{"formula": "SrBaCs2Te2F2", "sg": "P4mm", "case": "under 6 GPa", "xc": "PBEsol+D3(BJ)", "calculated VBM–CBM gap [eV]": 0.9}
{"formula": "W2TaHfO8", "sg": "C2/m", "xc": "LDA", "remark": "doubtful: the cells may be in different spin or electronic states, so their differences needn't come from the stated change", "DOS within ~0.4 eV of E_F [states/eV per atom]": 0.559}
{"formula": "FeRh5", "sg": "P4/mmm", "case": "under 15 GPa", "xc": "r²SCAN", "remark": "not the ground state", "magnetic moment per atom [μ_B/atom]": 0.5}
{"formula": "NbZrHfSb", "sg": "I4/mmm", "xc": "r2SCAN+D3(BJ)-ATM", "DOS within ~0.2 eV of E_F [states/eV per atom]": 0.558}
{"formula": "W4GeC2As", "sg": "P-6m2", "xc": "MACE-MPA-0 (machine-learned potential)", "volume [Å³ per atom]": 13}
{"formula": "AlGa4In2P7", "sg": "R3m", "case": "under 1.5 GPa", "xc": "HSE06", "ΔV/V [%]": -1.792}
{"formula": "SnZr2SSe5", "sg": "P3m1", "xc": "GW (G₀W₀@HSE06)", "calculated VBM–CBM gap [eV]": 1.2}
{"formula": "ZnCu2Ni6", "sg": "Fmmm", "xc": "r²SCAN", "calculated VBM–CBM gap [eV]": 0.0}
{"formula": "PbNiH6", "sg": "R-3m", "xc": "EV93", "harmonic average of the effective mass of holes over crystal directions [m₀]": 0.705}
{"formula": "NiAs-type BaO", "case": "(10-10) plane strained biaxially by -2%", "xc": "HSE06", "calculated VBM–CBM gap [eV]": 3.8, "experiment": "unstrained BaO (Fm-3m): band gap 3.9 eV"}
{"formula": "SbTlF6", "sg": "R-3", "xc": "HSEsol", "calculated VBM–CBM gap [eV]": 5.5}
{"formula": "ScB2N3", "sg": "Amm2", "xc": "HLE16", "remark": "doubtful", "harmonic average of the effective mass of holes over crystal directions [m₀]": 2.010}
{"formula": "CoIr2Mo", "sg": "Cmcm", "case": "(001) plane strained biaxially by +1.5%", "xc": "r²SCAN", "a-axis lattice constant [Å]": 5.492, "b-axis lattice constant [Å]": 9.449, "lattice parameter c [Å]": 4.237, "volumetric mass density [g/cc]": 16.29, "nearest-neighbor distance averaged over all atoms [Å]": 2.615, "distance from cobalt to the closest atom in its first coordination shell [Å]": 2.611}
{"formula": "CdAu2SiSe3Te", "sg": "Cm", "xc": "HSE06", "CBM effective mass [m₀]": 0.13}
{"formula": "VNbO5", "sg": "P4/nmm", "case": "uniaxially strained by +2% along [001]", "xc": "GW (G₀W₀@r2SCAN)", "calculated VBM–CBM gap [eV]": 3.3}
{"formula": "Al2Cd2SiGeO8F2", "sg": "C2", "xc": "r²SCAN", "CBM effective mass [m₀]": 0.37}
{"formula": "Zr6Ge2N", "sg": "P-31m", "case": "(11-20)-plane biaxial strain: +2%, cell clamped out of plane", "xc": "r²SCAN", "DOS within ~0.2 eV of E_F [states/eV per atom]": 0.818, "strain energy per atom [meV atom⁻¹]": 11.98, "mean in-plane stress (negative in compression) [GPa]": 4.444}
{"formula": "Nb3SbO8F4", "sg": "Pmm2", "xc": "r²SCAN", "remark": "doubtful", "harmonic average of the effective mass of holes over crystal directions [m₀]": 1.679}
{"formula": "Ti3ZrBi2P2", "sg": "P-6m2", "case": "P3m1 order with 23% unlike pairs", "xc": "r²SCAN", "volume [Å³ per atom]": 20}
{"formula": "RuLa2LiO6", "sg": "C2/m", "case": "(001) plane strained biaxially by -2.4%", "xc": "HSE06", "maximum atom-resolved spin moment [Bohr magnetons]": 2.105, "strain energy per atom [meV atom⁻¹]": 11.05, "mean in-plane stress (negative in compression) [GPa]": -6.078, "experiment": "unstrained RuLa2LiO6 (P21/c): ordered moment 2.2 μB (for Ru, give or take 0.2, by neutron diffraction)"}
{"formula": "Ta8Nb2Ni", "sg": "C2/m", "xc": "r²SCAN", "volume [Å³ per atom]": 17}
{"formula": "MgPb4S5", "sg": "R-3m", "xc": "PET-MAD-S 1.6 (machine-learned potential)", "remark": "without LO-TO splitting", "maximum zone-center phonon frequency (no LO-TO splitting) [cm⁻¹]": 303}
{"formula": "GaRhPu", "sg": "P-62m", "xc": "HISS", "remark": "not the ground state", "magnetic moment per atom [μ_B/atom]": 1.8}
{"formula": "Nb2NiSb", "sg": "P21/m", "xc": "PBEsol", "frequency of the lowest Γ-point optical mode (negative values denote imaginary frequencies) [cm⁻¹]": 66.64}
{"formula": "sudovikovite (PtSe2)", "case": "(0001) plane strained biaxially by +2.25%", "xc": "LDA", "frequency of the lowest Γ-point optical mode (negative values denote imaginary frequencies) [cm⁻¹]": 159.2}
{"formula": "CuGaO2", "sg": "Fdd2", "xc": "SevenNet-0 (machine-learned potential)", "volume [Å³ per atom]": 12, "experiment": "CuGaO2 (R-3m): volume 11.32 Å³/atom (diffraction)"}
{"formula": "PbSrK2Si2O7", "sg": "P3", "case": "at the lattice parameters of K2SrPbGe2O7", "xc": "r²SCAN", "median photon energy hν for optical transitions [eV]": 9.408}
{"formula": "Lu4Sb3Se", "sg": "Pmm2", "xc": "PET-OMat-S (machine-learned potential)", "B_0 [GPa]": 60}
{"formula": "GaV2Si", "sg": "P63/mmc", "xc": "r²SCAN", "DOS within ~0.2 eV of E_F [states/eV per atom]": 0.849}
{"formula": "Ga2FeHf", "sg": "Cmcm", "xc": "SevenNet-0 (machine-learned potential)", "volume [Å³ per atom]": 15, "experiment": "Ga2FeHf (Pnma): volume 15.50 Å³/atom (diffraction)"}
{"formula": "WTiGe", "sg": "P4/nmm", "xc": "PET-OMat-S (machine-learned potential)", "frequency of the lowest Γ-point optical mode (negative values denote imaginary frequencies) [cm⁻¹]": 91.90}
{"formula": "C12H10Cl2HgN2O4", "sg": "P-1", "case": "(001) plane strained biaxially by -3%", "xc": "rVV10", "strain energy per atom [meV atom⁻¹]": 1.765, "mean in-plane stress (negative in compression) [GPa]": -0.883}